[r2SCAN+rVV10] niobium disulfide (NbS2) (P-3m1), biaxial ε∥ = +2%, (0001) plane: average volume per atom = 20.0 Å³/atom
[r2SCAN+SOC] Hf4Zr4C3N5 (Cm) (remark: doubtful: it includes the strain energy of another functional's geometry): E_form = -1.66 eV/atom
[LDA] NaMo2O4 (Fd-3m) (remark: not the ground state; doubtful: it includes the strain energy of another functional's geometry): E_form = -1.85 eV/atom
[GGA-PBE] Nb2Zr2N3 (I4/mmm), +3.6% strain applied along the [110] axis: a-axis lattice constant = 4.590 angstrom, cell parameter along the c axis = 8.705 angstrom, density ρ = 7.437 g/cm³, ⟨dNN⟩ = 2.173 angstrom, min. Zr–1NN distance = 2.168 angstrom, longest Zr–neighbour distance in the first coordination sphere = 2.295 angstrom
[PET-OMat-S (machine-learned potential)] PtNi5Si3 (Amm2), biaxial ε∥ = +1.2%, (001) plane (remark: doubtful: it relaxed to a cell whose proportions differ from the given one's by over 8%): strain energy Es = 2.408 meV per atom, avg. in-plane stress (+ = tension) = 2.600 GPa
[GGA-PBEsol] MgPbBi2 (P4/mmm), -1.2% biaxial strain in the (001) plane: a-axis lattice constant = 3.975 angstrom, cell parameter along the c axis = 7.052 angstrom, density ρ = 9.678 g/cm³, ⟨dNN⟩ = 3.270 angstrom, min. Pb–1NN distance = 3.402 angstrom, longest Pb–neighbour distance in the first coordination sphere = 3.526 angstrom
[PET-OMAD-S (machine-learned potential)] half-Heusler NbCoSb, biaxial ε∥ = +1.6%, (001) plane (remark: without LO-TO splitting): highest optical phonon frequency at Γ = 216 cm^-1
[GGA-PBEsol] WNbO4 (Cmmm): density of electronic states g(E) within roughly 0.2 eV on either side of the Fermi level = 0.475 states/eV per atom, Voigt–Reuss–Hill shear modulus = 125.2 GPa, Hill-averaged Young's modulus = 326.8 GPa, Hill-averaged Poisson ratio = 0.305, polycrystalline longitudinal sound velocity = 7.311 km s⁻¹, transverse sound velocity vt of the polycrystalline aggregate = 3.874 km s⁻¹
[SevenNet-0 (machine-learned potential)] In7PAs6 (R3m) (remark: without LO-TO splitting): highest optical phonon frequency at Γ = 292 cm^-1
[PBE+D3(BJ)] Cs2Ge2Br3I3 (Cm): electron band mass = 0.11 m_0
[rigid-ion Morse (force field)] wurtzite ZnO (P63mc): average volume per atom = 11.6 Å³/atom; vs experiment: volume = 11.90 Å³/atom (293 K, diffraction)
[GGA-PBE] NbRuCN (P3m1): density ρ = 8.472 g/cm³, ⟨dNN⟩ = 2.089 angstrom, a-axis lattice constant = 2.960 angstrom, cell parameter along the c axis = 5.681 angstrom, average Ru-site bond length (6 nearest neighbors) = 2.227 angstrom
[GGA-PBE] YGaAl2N4 (P3m1), -2% strain applied along the [0001] axis: low-frequency dielectric constant = 11.4
[HSE06@PBE] PbGePBr (Pmn2_1), biaxial ε∥ = -1%, (010) plane: calculated minimum vertical band gap = 1.473 eV
[r²SCAN] TaMoSe4 (P-6m2) (remark: doubtful: it includes the strain energy of another functional's geometry): E_form = -0.83 eV/atom
[r²SCAN] KScZr2O6 (Amm2): average volume per atom = 14.1 Å³/atom